DFT results

Sr2MnWO6 (P2_1/c, #14) by r²SCAN+U+rVV10 -> D_calc 6.60 g/cc, energy relative to the most stable decomposition products -43 meV/atom; vs measured: Sr2MnWO6 (cubic, (NH4)3FeF6 type, Fm-3m): density = 6.59 g/cm³ (calculated from lattice constant)
La2CoMnO6 (P2_1/c, #14) by DFT-r2SCAN -> net spin moment 0.6 μ_B/atom; vs measured: saturation moment per atom = 0.568 μB (powder, 5 K, vibrating-sample magnetometry at 5 T)